DFT results

At the r2SCAN meta-GGA level, silicon pyrophosphate (SiP2O7) (P63/m) shows a pressure derivative of the highest mode frequency of 10.8 cm-1/GPa, a mode Grüneisen parameter γ of the highest optical phonon of 0.71, a minimum mode Grüneisen parameter γ_min (ω ≥ 50 cm-1) of -0.85 and a bulk modulus of elasticity of 85 GPa.
According to r2SCAN+rVV10, ordered Hg0.5Cd0.5Se (P3m1) has a pressure derivative of the highest mode frequency of 5.9 cm-1/GPa, a mode Grüneisen parameter γ of the highest optical phonon of 1.70, a minimum mode Grüneisen parameter γ_min (ω ≥ 50 cm-1) of 1.1 and a bulk modulus of elasticity of 53 GPa.
According to r2SCAN meta-GGA, thenardite-type cadmium orthosilicate has a pressure derivative of the highest mode frequency of 5.7 cm-1/GPa, a mode Grüneisen parameter γ of the highest optical phonon of 0.75, a minimum mode Grüneisen parameter γ_min (ω ≥ 50 cm-1) of -0.7 and a bulk modulus of elasticity of 123 GPa. In the lab, it shows a bulk modulus of 119.2 GPa (single crystal, 298 K, single-crystal X-ray diffraction in a diamond-anvil cell to 9.51 GPa).
At the r2SCAN meta-GGA level, tetragonal tantalum metal (P42/mnm) (remark: In frozen waves, with the same functional and other k-points, the mode nearest to the one at 9i cm⁻¹ lies at 5, so that frequency is doubtful) shows a pressure derivative of the highest mode frequency of 1.7 cm-1/GPa, a mode Grüneisen parameter γ of the highest optical phonon of 1.46, a minimum mode Grüneisen parameter γ_min (ω ≥ 50 cm-1) of 0.8 and a bulk modulus of elasticity of 205 GPa. When Ta (bcc, Im-3m) is measured, the bulk modulus is 196.3 GPa (polycrystal, 298 K).
At the r2SCAN meta-GGA level, SmCoGe2 (Cmcm) shows a pressure derivative of the highest mode frequency of 4.0 cm-1/GPa, a mode Grüneisen parameter γ of the highest optical phonon of 1.46, a minimum mode Grüneisen parameter γ_min (ω ≥ 50 cm-1) of 0.6 and a bulk modulus of elasticity of 112 GPa.
At the r2SCAN+U level, SrCo2F6 (P-31m) shows a pressure derivative of the highest mode frequency of 8.0 cm-1/GPa, a mode Grüneisen parameter γ of the highest optical phonon of 1.30, a minimum mode Grüneisen parameter γ_min (ω ≥ 50 cm-1) of -5.0 and a bulk modulus of elasticity of 74 GPa.
At the r2SCAN meta-GGA level, La2SnO2 (I4/mmm) shows a pressure derivative of the highest mode frequency of 7.1 cm-1/GPa, a mode Grüneisen parameter γ of the highest optical phonon of 0.90, a minimum mode Grüneisen parameter γ_min (ω ≥ 50 cm-1) of 0.59 and a bulk modulus of elasticity of 57 GPa.
At the r2SCAN meta-GGA level, Y3GaS6 (Cmc21) shows a pressure derivative of the highest mode frequency of 4.8 cm-1/GPa, a mode Grüneisen parameter γ of the highest optical phonon of 0.88, a minimum mode Grüneisen parameter γ_min (ω ≥ 50 cm-1) of 0.3 and a bulk modulus of elasticity of 69 GPa.
At the r2SCAN meta-GGA level, pyrochlore terbium ruthenate shows a pressure derivative of the highest mode frequency of 5.0 cm-1/GPa, a mode Grüneisen parameter γ of the highest optical phonon of 1.53, a minimum mode Grüneisen parameter γ_min (ω ≥ 50 cm-1) of 0.44 and a bulk modulus of elasticity of 212 GPa.
According to r2SCAN meta-GGA, rock-salt YN (Fm-3m) has a pressure derivative of the highest mode frequency of 4.0 cm-1/GPa, a mode Grüneisen parameter γ of the highest optical phonon of 3.56, a minimum mode Grüneisen parameter γ_min (ω ≥ 50 cm-1) of 3.56 and a bulk modulus of elasticity of 170 GPa.
At the r2SCAN meta-GGA level, V2B3 (Cmcm) shows a pressure derivative of the highest mode frequency of 4.2 cm-1/GPa, a mode Grüneisen parameter γ of the highest optical phonon of 1.31, a minimum mode Grüneisen parameter γ_min (ω ≥ 50 cm-1) of 1.09 and a bulk modulus of elasticity of 291 GPa.
According to r2SCAN meta-GGA, TaRuP (Pnma) has a pressure derivative of the highest mode frequency of 2.6 cm-1/GPa, a mode Grüneisen parameter γ of the highest optical phonon of 1.72, a minimum mode Grüneisen parameter γ_min (ω ≥ 50 cm-1) of 1.72 and a bulk modulus of elasticity of 284 GPa.
According to r2SCAN meta-GGA, Ti3Sn7O20 (Cmmm) has a pressure derivative of the highest mode frequency of 5.8 cm-1/GPa, a mode Grüneisen parameter γ of the highest optical phonon of 1.61, a minimum mode Grüneisen parameter γ_min (ω ≥ 50 cm-1) of -5.6 and a bulk modulus of elasticity of 212 GPa.
According to r2SCAN+U, Ni2Co3O8 (P-1) (remark: In frozen waves, with the same functional and other k-points, the mode nearest to the one at 129 cm⁻¹ lies at 149, so that frequency is doubtful) has a pressure derivative of the highest mode frequency of 5.3 cm-1/GPa, a mode Grüneisen parameter γ of the highest optical phonon of 1.20, a minimum mode Grüneisen parameter γ_min (ω ≥ 50 cm-1) of -5.6 and a bulk modulus of elasticity of 160 GPa.
According to r2SCAN+U, AlMoO4 (Cmmm) has a pressure derivative of the highest mode frequency of 4.9 cm-1/GPa, a mode Grüneisen parameter γ of the highest optical phonon of 1.42, a minimum mode Grüneisen parameter γ_min (ω ≥ 50 cm-1) of -4.0 and a bulk modulus of elasticity of 245 GPa.
At the r2SCAN meta-GGA level, Cu2SiSeS2 (Imm2) shows a pressure derivative of the highest mode frequency of 6.8 cm-1/GPa, a mode Grüneisen parameter γ of the highest optical phonon of 1.03, a minimum mode Grüneisen parameter γ_min (ω ≥ 50 cm-1) of -0.7 and a bulk modulus of elasticity of 82 GPa.
At the r2SCAN meta-GGA level, CeMg2Si2-type BaPd2As2 shows a pressure derivative of the highest mode frequency of 3.9 cm-1/GPa, a mode Grüneisen parameter γ of the highest optical phonon of 1.06 and a bulk modulus of elasticity of 59 GPa.
At the r2SCAN meta-GGA level, ordered Mg0.5Zn0.5TiO3 (R3) shows a pressure derivative of the highest mode frequency of 3.7 cm-1/GPa, a mode Grüneisen parameter γ of the highest optical phonon of 0.96, a minimum mode Grüneisen parameter γ_min (ω ≥ 50 cm-1) of 0.85 and a bulk modulus of elasticity of 183 GPa.
According to r2SCAN meta-GGA, alpha-triphosphorus pentanitride (C2/c) has a pressure derivative of the highest mode frequency of 11.4 cm-1/GPa, a mode Grüneisen parameter γ of the highest optical phonon of 1.22 and a bulk modulus of elasticity of 150 GPa. Experiment gives P3N5 (Imm2) a bulk modulus of 130.3 GPa (powder, high-pressure XRD).
According to r2SCAN meta-GGA, LaPtAl (Pnma) has a pressure derivative of the highest mode frequency of 4.4 cm-1/GPa, a mode Grüneisen parameter γ of the highest optical phonon of 1.61, a minimum mode Grüneisen parameter γ_min (ω ≥ 50 cm-1) of 1.1 and a bulk modulus of elasticity of 97 GPa.
At the r2SCAN+U level, brownmillerite-type Sr2MnAlO5 shows a pressure derivative of the highest mode frequency of 5.1 cm-1/GPa, a mode Grüneisen parameter γ of the highest optical phonon of 0.82, a minimum mode Grüneisen parameter γ_min (ω ≥ 50 cm-1) of 0.3 and a bulk modulus of elasticity of 129 GPa.
According to r2SCAN+rVV10, Ni2SbTe2 (P63/mmc) has a pressure derivative of the highest mode frequency of 3.0 cm-1/GPa, a mode Grüneisen parameter γ of the highest optical phonon of 0.56, a minimum mode Grüneisen parameter γ_min (ω ≥ 50 cm-1) of 0.29 and a bulk modulus of elasticity of 42 GPa.
At the r2SCAN meta-GGA level, olivine magnesium orthogermanate shows a pressure derivative of the highest mode frequency of 5.2 cm-1/GPa, a mode Grüneisen parameter γ of the highest optical phonon of 0.78, a minimum mode Grüneisen parameter γ_min (ω ≥ 50 cm-1) of -0.4 and a bulk modulus of elasticity of 121 GPa. Experimentally, it has a bulk modulus of 120 GPa (olivine, single crystal, 298 K, adiabatic).
According to r2SCAN meta-GGA, perovskite gadolinium scandate has a pressure derivative of the highest mode frequency of 5.1 cm-1/GPa, a mode Grüneisen parameter γ of the highest optical phonon of 1.36, a minimum mode Grüneisen parameter γ_min (ω ≥ 50 cm-1) of 0.48 and a bulk modulus of elasticity of 176 GPa.